Simulation summary

Mg2 S1 Se1 (space group #122) was studied in DFT-HSE06, where its computed band-gap energy equals 3.99 eV.

C1 Ge4 Si7 (space group #156) (-0.75% biaxial strain in the (0001) plane) was studied in DFT-PBEsol, where its computed band-gap energy equals 0.00 eV.

Within mTASK, Mg1 Se3 Sn2 (space group #15) is found to have a computed band-gap energy of 0.77 eV.

Within DFT (LDA), HfZr2TaTe8 (space group C2/m) is found to have a computed band-gap energy of 0.00 eV.

Within PBEsol+SOC, Ge1 La1 Ru2 Si1 (space group #107) is found to have a computed band-gap energy of 0.00 eV.

Within rev-vdW-DF2, Ag1 Br6 Pd1 (space group #12) is found to have a computed band-gap energy of 0.00 eV.

Ag1 Au1 Cs6 O2 (space group #187) was studied in AM05, where its computed band-gap energy equals 1.53 eV.

B2 RhAl (space group #221) (-2% biaxial strain in the (110) plane) was studied in DFT-HSE06, where its computed band-gap energy equals 0.00 eV.

MnCu2Zn (space group P4/mmm) (-1.5% biaxial strain in the (001) plane) was studied in DFT-HSE06, where its computed band-gap energy equals 0.00 eV.

Experimentally, BaSi2 (Pnma) has a band gap of 1.24 eV (diffuse reflectance). SrSi2-type BaSi₂ was studied in DFT-HSE06, where its computed band-gap energy equals 0.38 eV.

Within DFT-HSE06, Li1 Se1 (space group #64) is found to have a computed band-gap energy of 2.07 eV.

Within DFT (LDA), Cr1 Ir3 (space group #194) (+0.75% uniaxial strain along [0001]) is found to have a computed band-gap energy of 0.00 eV.

Within DFT-r2SCAN, Pd2 Ti1 (space group #139) (+3% uniaxial strain along [100]) is found to have a computed band-gap energy of 0.00 eV.

Experimentally, Mg3 P2 (Ia-3) has a band gap of 1.6 eV (approximate value). Within DFT-HSE06, Mg3 P2 (space group #12) is found to have a computed band-gap energy of 2.04 eV.

Within WC, InGa2Al2P5 (space group C222) is found to have a computed band-gap energy of 1.44 eV.

Within DFT-HSE06, In1 O3 Sb1 (space group #62) (+2.4% shear strain between [010] and [001]) is found to have a computed band-gap energy of 2.86 eV.

Within DFT-r2SCAN, Hf2 Si4 Ta1 Ti1 (space group #47) (-0.75% uniaxial strain along [100]) is found to have a computed band-gap energy of 0.00 eV.

Within DFT-HSE06, Al1 As4 In5 P2 (space group #99) (+2% uniaxial strain along [110]) is found to have a computed band-gap energy of 0.00 eV.

PuRhIn (space group P-62m) was studied in HISS (remark: not the ground state), where its computed band-gap energy equals 0.00 eV.

Co1 Fe1 Mn1 Ni1 (space group #160) (+3% biaxial strain in the (0001) plane) was studied in DFT-PBEsol, where its computed band-gap energy equals 0.00 eV.

When AgSbSe2 (Fm-3m) is measured, the band gap is 0.58 eV (298 K). Within PBEsol+D3(BJ), AgSbSe2 (space group P4mm) is found to have a computed band-gap energy of 0.00 eV.

Within sX-LDA, Ag2 Cd1 Se2 Si1 Te2 (space group #6) is found to have a computed band-gap energy of 0.80 eV.

Al1 Ge1 La1 Pt1 (space group #63) (-2% uniaxial strain along [010]) was studied in AM05, where its computed band-gap energy equals 0.00 eV.

Within DFT-HSE06, NiCuPt (space group Imma) (at 4.5 GPa) is found to have a computed band-gap energy of 0.00 eV.